First-principles data

[DFT (PBEsol)] Ni5Si (P-62m): ΔHf = -0.33 eV atom⁻¹
[Tersoff (force field)] silicon (Si) (P42/mnm): V/N = 23.1 Å^3/atom; vs expt.: Si (Fd-3m): volume = 20.02 Å³/atom (298 K, diffraction)
[r2SCAN+SOC] Sc4SbTe4 (C2/m), +2% uniaxial strain along [001], other dimensions held: density of states within about 0.2 eV of the Fermi energy = 0.338 states/eV per atom
[PET-OMat-S (machine-learned potential)] Pd9MnV2 (P4/mmm): bulk modulus B0 = 161 GPa
[DFT (PBEsol)] InAlSe2 (Cm): V/N = 25.8 Å^3/atom
[PBEsol+SOC] CuPdLa2Si4 (Amm2), fixed La2NiCuSi4 cell: density of states within about 0.2 eV of the Fermi energy = 0.290 states/eV per atom
[EAM (force field)] Cu5Ag2 (C2/c) (remark: without LO-TO splitting): top zone-centre optical mode = 223 cm-1
[TPSS] Ta2AlLaO8 (I-4): conduction-band effective mass = 1.67 mₑ
[r2SCAN+rVV10] MnHgF6 (C2/m): ΔHf = -2.28 eV atom⁻¹
[MACE-MPA-0 (machine-learned potential)] MoRu6Co (Cmm2): bulk modulus B0 = 315 GPa
[MS-PBEl] LaNiAl (P-6m2): density of states within about 0.2 eV of the Fermi energy = 0.922 states/eV per atom, average Fermi velocity = 3.682 10⁵ m/s
[r2SCAN meta-GGA] epsilon-Ti2N (P42/mnm), -1.2% biaxial strain in the (100) plane: density of states within about 0.2 eV of the Fermi energy = 0.443 states/eV per atom, total energy per atom referenced to zero strain = 3.478 meV/atom, average of the two in-plane principal stresses (tension taken as positive) = -3.805 GPa
[PBEsol+DMFT] CrMo3C2N2 (P-6m2): calculated band gap = 0.00 eV
[MACE-MPA-0 (machine-learned potential)] LiFeP (P4/nmm), at 1.5 GPa: V/N = 13.0 Å^3/atom
[WC] Cs3SbBr6 (Fm-3m): ΔHf = -1.65 eV atom⁻¹
[HSE06 hybrid DFT] In5NAs4 (I4/mmm): calculated band gap = 0.00 eV